With SevenNet-0 (machine-learned potential), we obtain for CaPdAl2Ge (space group I4mm) an elastic modulus C44 of 16.73 GPa, a VRH Poisson's ratio of 0.397, a longitudinal sound velocity vl (polycrystalline) of 4.457 km s⁻¹, a transverse acoustic velocity vT in polycrystalline form of 1.841 km s⁻¹ and a Debye characteristic temperature from elastic data of 230.5 K.

With DFT-PBEsol, we obtain for a nanosheet of SnInBiTe4 (+1% uniaxial strain along a shortest lattice vector) a nearest-neighbor distance averaged over all atoms of 3.000 Å, a height difference Δz between the highest and lowest atoms of 10.80 Å, a shortest Bi–neighbor distance in the first coordination shell of 3.015 Å, a d_max from Bi to its first coordination shell of 3.243 Å and a resulting in-plane strain in the transverse direction of -0.391 %.

Calculations on NbSnPtS6 (space group P3m1) (+2.25% shear strain between [1-100] and [11-20]) with DFT (LDA) yield a near-Fermi-level density of states (DOS, window half-width ≈ 0.2 eV) of 0.270 states/eV per atom.

Calculations on MgZn5Se2Te4 (space group P3m1) with GW (G0W0@r2SCAN) yield a calculated band-gap energy of 2.0 eV.

With MACE-MPA-0 (machine-learned potential), we obtain for CrAg3Te4 (space group P-43m) an enthalpy of formation of -0.1 eV atom⁻¹.

Calculations on Cu3O2 (space group R-3m) with DFT-r2SCAN yield a transverse acoustic velocity vT in polycrystalline form of 1.426 km s⁻¹ and a Debye characteristic temperature from elastic data of 206.4 K.

With r2SCAN+D3(BJ), we obtain for CaS2 (space group Pa-3) an enthalpy of formation of -1.6 eV atom⁻¹.

With DFT-PBEsol, we obtain for Fe4PtNi (space group Cmmm) (-0.8% biaxial strain in the (001) plane) a d_max from Ni to its first coordination shell of 2.598 Å and an out-of-plane strain normal to (001) of 1.288 %.

With r2SCAN+D3(BJ), we obtain for ordered GaSe0.75S0.25 (space group P63mc) (+2.4% uniaxial strain along [1-100], other dimensions held) a directional harmonic mean hole mass ⟨1/mh*⟩⁻¹ of 0.354 mₑ, a strain-induced change in total energy of 4.158 meV/atom and a uniaxial tensile stress (negative in compression) of 2.446 GPa.

With DFT-PBEsol, we obtain for NaNbS2 (space group P-6m2) (-3% biaxial strain in the (0001) plane, other dimensions held) a calculated lowest direct band-gap energy E_dir of 1.558 eV.

With SCAN, we obtain for Pd2Cu3Au3 (space group P2/m) a calculated band-gap energy of 0.0 eV.

Calculations on C4H4GaI3N2 (space group P-1) (-3.6% biaxial strain in the (010) plane, other dimensions held) with r2SCAN+D3(BJ) (remark: doubtful) yield a directional harmonic mean hole mass ⟨1/mh*⟩⁻¹ of 1.620 mₑ.

With DFT (LDA), we obtain for PbH3BCl5NSi (space group P21/m) an electron effective mass of 1.96 mₑ.

Calculations on Sc2Pd6B (space group Fm-3m) with PET-MAD-S 1.6 (machine-learned potential) yield a longitudinal sound velocity vl (polycrystalline) of 4.561 km s⁻¹, a transverse acoustic velocity vT in polycrystalline form of 2.150 km s⁻¹ and a Debye characteristic temperature from elastic data of 291.7 K.

Calculations on a nanosheet of SnMgSSe (+1.5% biaxial strain in its plane) with WC (remark: doubtful) yield an EA of 4.5 eV.

With DFT (LDA), we obtain for Sr5PbS6 (space group P-31m) a calculated lowest direct band-gap energy E_dir of 2.686 eV.

Measurements on unstrained CdSe (P63mc) find a volume of 28.05 Å³/atom (diffraction). With MACE-MPA-0+D3(BJ) (machine-learned potential), we obtain for wurtzite CdSe (-2.4% uniaxial strain along [1-100]) an atomic volume of 29 Å3/atom.

With DFT-r2SCAN, we obtain for Ba2LaTaO6 (space group P21/c) (+2.4% biaxial strain in the (010) plane) a calculated lowest direct band-gap energy E_dir of 4.076 eV.

Calculations on TlCaF3 (space group Pm-3m) with MS1 yield a median optical excitation energy of 8.038 eV.

Calculations on KSbBr4 (space group C2/m) with PBEsol+D3 yield a K0 of 23 GPa.

With WC, we obtain for Ti3Cu2Ga3 (space group P-62m) a near-Fermi-level density of states (DOS, window half-width ≈ 0.2 eV) of 0.787 states/eV per atom.

With HSE06+D3, we obtain for ordered Ga0.5Al0.5Se0.875S0.125 (space group P3m1) (at 3 GPa) a unit-cell parameter a of 3.665 Å, a c-axis length of 31.04 Å, a ρ of 4.468 g cm⁻³, a nearest-neighbor distance averaged over all atoms of 2.407 Å, a shortest Se–neighbor distance in the first coordination shell of 2.408 Å and a d_max from Se to its first coordination shell of 2.427 Å.

Calculations on Ce2HfO6 (space group P-3m1) (-3% uniaxial strain along [0001]) with DFT-PBEsol yield a directional harmonic mean hole mass ⟨1/mh*⟩⁻¹ of 1.700 mₑ, a strain-induced change in total energy of 6.757 meV/atom and a uniaxial tensile stress (negative in compression) of -5.744 GPa.

With SCAN, we obtain for Ni3Ge4 (space group R-3m) a near-Fermi-level density of states (DOS, window half-width ≈ 0.2 eV) of 0.337 states/eV per atom.

With DFT-r2SCAN, we obtain for Mo2IrAg2Pt3 (space group Pmm2) (-3% uniaxial strain along [001], other dimensions held) a nearest-neighbor distance averaged over all atoms of 2.749 Å, a shortest Pt–neighbor distance in the first coordination shell of 2.753 Å and a d_max from Pt to its first coordination shell of 2.802 Å.

With DFT-r2SCAN, we obtain for Ni4Sn (space group R-3m) an enthalpy of formation of 0.4 eV atom⁻¹.

In experiments on C18H10Cl2O2S2 (P-1), a = 3.861, b = 8.825, c = 11.232 Å (single crystal, 130 K, single-crystal X-ray diffraction, on the paper's own axes). With HSE06+D3, we obtain for C18H10Cl2O2S2 (space group P-1) (-1.5% uniaxial strain along [100]) a unit-cell parameter a of 3.883 Å, a b-axis lattice constant of 8.874 Å, a c-axis length of 11.30 Å, a ρ of 1.690 g cm⁻³, a nearest-neighbor distance averaged over all atoms of 1.264 Å and a shortest O–neighbor distance in the first coordination shell of 1.224 Å.

Calculations on WRhNi2 (space group I4/mmm) (-0.5% biaxial strain in the (100) plane) with WC yield a calculated band-gap energy of 0.0 eV.

Calculations on CaZn (space group Pm-3m) with DFT (LDA) yield a near-Fermi-level density of states (DOS, window half-width ≈ 0.2 eV) of 0.631 states/eV per atom and a ⟨vF⟩ of 6.102 10⁵ m/s.

With HISS, we obtain for Y3MnAl3SiGe (space group P-6) (spins alternating (10-11) planes) a calculated band-gap energy of 0.0 eV.

In the lab, Bi2O3 (Pccn) shows a = 4.955, b = 12.73, c = 5.585 Å (293 K, diffraction, on the paper's own axes). In the lab, unstrained Bi2O3 (α, P21/c) shows a density of 9.2 g/cm³ (directly measured density). Calculations on epsilon-Bi2O3 (-3.6% biaxial strain in the (001) plane) with DFT-r2SCAN yield a unit-cell parameter a of 4.902 Å, a b-axis lattice constant of 12.23 Å, a c-axis length of 5.681 Å, a ρ of 9.084 g cm⁻³, a nearest-neighbor distance averaged over all atoms of 2.119 Å and a shortest O–neighbor distance in the first coordination shell of 2.105 Å.

With PET-OMat-S (machine-learned potential), we obtain for WPt5 (space group P4/mmm) (at 16 GPa) an atomic volume of 15 Å3/atom.